When rhombohedral ZrHfS<sub>4</sub> [R-3m] is calculated with r2SCAN meta-GGA, the calculated band gap is 0.25 eV.
We ran PBE+D3 on α-quartz SiO<sub>2</sub> [P3<sub>2</sub>21] and found that its calculated band gap is 5.55 eV. In experiments on it, the band gap is 8.9 eV (hexagonal, direct).
We ran PBEsol0 on Sc4AlN5 [C2/m] and found that its calculated band gap is 1.88 eV.
When cubic BaPtP [P2<sub>1</sub>3] (uniaxially strained by -3% along [111]) is calculated with DFT (PBEsol), the calculated band gap is 0.00 eV. Measurements on unstrained BaPtP (P213) find a band gap of 0 eV (a metal, no gap).